DFT results

MgZnSi<sub>2</sub>N<sub>4</sub> [P2<sub>1</sub>, #4] (uniaxial strain ∥ [001]: -3%) was studied in HSE06@PBE, where its theoretical band gap E<sub>g</sub> equals 5.11 eV. Within GW (G0W0 from PBE), ordered Sn<sub>0.5</sub>Si<sub>0.5</sub>O<sub>2</sub> [Cmmm, #65] (-3% biaxial (001) strain at constant perpendicular cell length) is found to have a theoretical band gap E<sub>g</sub> of 5.14 eV. Within DFT (PBEsol), a sheet of PbSe is found to have a theoretical band gap E<sub>g</sub> of 1.15 eV. Al<sub>2</sub>Se<sub>2</sub>Te [R-3m, #166] was studied in HSEsol, where its theoretical band gap E<sub>g</sub> equals 0.00 eV. CuPt-ordered Ga<sub>0.5</sub>Al<sub>0.5</sub>As (1.5 GPa) was studied in GW (G0W0 from PBEsol), where its theoretical band gap E<sub>g</sub> equals 1.60 eV. 1T-HfS2 [P-3m1] (+2% biaxial strain in the (0001) plane, other dimensions held) was studied in GW (G0W0 from PBE), where its theoretical band gap E<sub>g</sub> equals 2.06 eV. Experimentally, unstrained HfS2 (CdI2-type layered hexagonal, P-3m1) has a band gap of 2.01 eV (single crystal, 300 K, optical absorption). Within HSEsol, IrSbSe [Pca21] is found to have a theoretical band gap E<sub>g</sub> of 1.59 eV. Within hybrid DFT (HSE06), TiPtSi [Pnma] (-4.5% biaxial strain in the (001) plane) is found to have a theoretical band gap E<sub>g</sub> of 0.00 eV. Within DFT (PBE), PbZrO<sub>2</sub>Se [P4/mmm, #123] (10 GPa) (remark: doubtful: the cell may not be fully relaxed) is found to have a theoretical band gap E<sub>g</sub> of 0.85 eV. titanium orthosilicate (TiSiO<sub>4</sub>) [P2/c, #13] (4 GPa) was studied in rVV10, where its theoretical band gap E<sub>g</sub> equals 2.50 eV. Within DFT (PBEsol), La<sub>4</sub>Y<sub>2</sub>O<sub>9</sub> [C2/m, #12] (under biaxial strain of -2.25% in the (001) plane) is found to have a theoretical band gap E<sub>g</sub> of 3.61 eV. ordered Ga<sub>0.5</sub>Al<sub>0.5</sub>N [R-3m, #166] was studied in GW (G0W0 from PBE), where its theoretical band gap E<sub>g</sub> equals 3.38 eV. ordered Sn<sub>0.75</sub>Si<sub>0.25</sub>C [P-43m, #215] (+1% biaxial (001) strain at constant perpendicular cell length) was studied in HSE06@PBE, where its theoretical band gap E<sub>g</sub> equals 2.33 eV. Within mBJ, 2H-silver indium oxide [P6<sub>3</sub>/mmc, #194] is found to have a theoretical band gap E<sub>g</sub> of 1.33 eV. When AgInO2 (α, delafossite, R-3m) is measured, the band gap is 1.9 eV. TiSiC<sub>2</sub> [P6<sub>3</sub>mc, #186] was studied in revPBE, where its theoretical band gap E<sub>g</sub> equals 1.02 eV. A sheet of WSSe was studied in RPBE, where its theoretical band gap E<sub>g</sub> equals 1.57 eV.